[PBE] tetragonal perovskite TiPbO3, +2.4% biaxial strain in the (100) plane: c = 4.874 angstrom, density ρ = 6.947 g/cm3, mean nearest-neighbour distance = 1.993 angstrom, minimum distance from Ti to its nearest neighbors = 1.740 angstrom, maximum first-shell Ti–neighbour separation r_max = 1.740 angstrom, lattice strain Δd/d0 of the (100) planes = -1.663 % [experiment: unstrained TiPbO3 (macedonite, tetragonal perovskite, P4mm): density = 7.82 g/cm³; unstrained TiPbO3 (tetragonal, P4mm): a = 3.905, c = 4.152 Å (298 K)]
[PBE+D3(BJ)] WSTe in #187, +2.4% uniaxial strain along [11-20]: c = 12.90 angstrom, density ρ = 9.163 g/cm3, mean nearest-neighbour distance = 2.563 angstrom, minimum distance from S to its nearest neighbors = 2.435 angstrom, maximum first-shell S–neighbour separation r_max = 2.457 angstrom, mean ε_trans = -0.421 %
[PBE+D3(BJ)] MgB2F8 in #164 (remark: doubtful): c = 5.835 angstrom
[LDA] NbCu2N2Br in #187, +3% biaxial strain in the (10-10) plane: c = 9.411 angstrom, density ρ = 6.981 g/cm3, mean nearest-neighbour distance = 2.111 angstrom, minimum distance from Br to its nearest neighbors = 2.463 angstrom, maximum first-shell Br–neighbour separation r_max = 2.463 angstrom, lattice strain Δd/d0 of the (10-10) planes = -1.988 %
[r2SCAN] PdPtSbI in P3m1 (remark: doubtful): c = 6.320 angstrom
[PBEsol] GeSi4 in R3m, +2% biaxial strain in the (10-10) plane: c = 48.35 angstrom, density ρ = 2.906 g/cm3, mean nearest-neighbour distance = 2.377 angstrom, minimum distance from Ge to its nearest neighbors = 2.389 angstrom, maximum first-shell Ge–neighbour separation r_max = 2.438 angstrom, lattice strain Δd/d0 of the (10-10) planes = -1.003 %
[PBEsol] TiHfPbSrO6 in #82, -2% biaxial strain in the (100) plane: c = 7.901 angstrom, density ρ = 8.245 g/cm3, mean nearest-neighbour distance = 2.075 angstrom, minimum distance from O to its nearest neighbors = 1.914 angstrom, maximum first-shell O–neighbour separation r_max = 2.061 angstrom, lattice strain Δd/d0 of the (100) planes = 1.693 %
[PBEsol] hexagonal-diamond Ge, +2.4% biaxial strain in the (10-10) plane: c = 6.755 angstrom, density ρ = 5.085 g/cm3, mean nearest-neighbour distance = 2.464 angstrom, minimum distance from Ge to its nearest neighbors = 2.464 angstrom, maximum first-shell Ge–neighbour separation r_max = 2.516 angstrom, lattice strain Δd/d0 of the (10-10) planes = -0.969 % [experiment: Ge (P63/mmc): a = 3.986, c = 6.577 Å (nanostructure, synchrotron X-ray diffraction); unstrained Ge (α, Fd-3m): density = 5.32 g/cm³]